{"formula": "BaBrI", "sg": "F-43m", "case": "at 4 GPa", "lab value": "BaBrI (Pnma) at ambient pressure: band gap = 5.58 eV (measured exciton peak)", "xc": "GLLB-SC", "calculated bandgap [eV]": 6.75}
{"formula": "GeRu2Si", "sg": "P21, no. 4", "case": "-1.6% uniaxial strain along [010]", "xc": "MACE-MPA-0 (machine-learned potential)", "energy difference ΔE with respect to the unstrained lattice [meV atom⁻¹]": 2.060, "uniaxial normal stress (compression negative) [GPa]": -3.036}
{"formula": "Pb2CO2", "sg": "I-4m2", "xc": "PBE+D3(BJ)", "formation energy from the elements [eV atom⁻¹]": 0.21}
{"formula": "Ca2RuSnO6", "sg": "P4/mmm", "xc": "SCAN", "remark": "doubtful: a missing or small moment may come from starting with too little spin, or none", "DOS within ~0.2 eV of EF [states/eV per atom]": 0.450, "largest atomic spin magnetic moment [μB]": 0.000}
{"formula": "TiTaNb2Co4", "sg": "Amm2", "xc": "PET-OMat-S (machine-learned potential)", "GH [GPa]": 52.30, "aggregate Young's modulus Y (VRH) [GPa]": 143.7, "VRH Poisson's ratio": 0.373, "longitudinal sound velocity vl (polycrystalline) [km/s]": 5.180, "speed of sound (shear waves, polycrystal) [km/s]": 2.328, "Debye temperature ΘD from the average sound velocity [K]": 324.4}
{"formula": "Ag", "sg": "Im-3m", "lab value": "Ag (Fm-3m): volume = 17.05 Å³/atom (293 K, diffraction)", "xc": "rev-vdW-DF2", "volume per atom [A^3/atom]": 17.3}
{"formula": "C4Mo2TaV", "sg": "R3m, no. 160", "xc": "PET-OMAD-S (machine-learned potential)", "volume per atom [A^3/atom]": 10.0}
{"formula": "B2HfTi", "sg": "P21/m, no. 11", "xc": "SCAN", "remark": "doubtful: it includes the strain energy of another functional's geometry", "formation energy from the elements [eV atom⁻¹]": -0.78}